Calculated properties

r2SCAN+rVV10 gives 1T-chromium ditelluride in P-3m1 (cell parameters taken from NbTe2) a magnetic moment of 0.83 μB per atom. In the lab, unstrained CrTe2 (P-3m1) shows a saturation moment per atom of 0.5667 μB.
PBEsol predicts that orthorhombic Mn3Cu2Mg3 in Immm has a magnetic moment of 1.30 μB per atom.
WC predicts that Zn3MnO4 in Pmmm has a magnetic moment of 0.00 μB per atom.
r²SCAN predicts that orthorhombic Ti2Ta2CoAl7 in Imm2 has a magnetic moment of 0.11 μB per atom.
HSE06 gives cubic Pu4BiAs3 in Pm-3m a magnetic moment of 2.50 μB per atom.
PBEsol predicts that tetragonal HfPdMn in I4mm (remark: not the ground state) has a magnetic moment of 1.06 μB per atom.
AM05+U predicts that RbFeO6I in P312 (at 20 GPa) has a magnetic moment of 0.44 μB per atom.
PBEsol predicts that rhombohedral La2Fe17 in R-3m has a magnetic moment of 1.61 μB per atom.
PBEsol predicts that tetragonal MnFe3PtNi3 in P-4m2 has a magnetic moment of 0.02 μB per atom.
PBEsol predicts that tetragonal AgNi2VS4 in P-42m (under biaxial strain of +2% in the (001) plane) has a magnetic moment of 0.19 μB per atom.
BEEF-vdW predicts that orthorhombic Co5Cu2 in Immm has a magnetic moment of 1.17 μB per atom.
HSE06 predicts that Mn7Ni3 in C2/m (remark: not the ground state) has a magnetic moment of 2.12 μB per atom.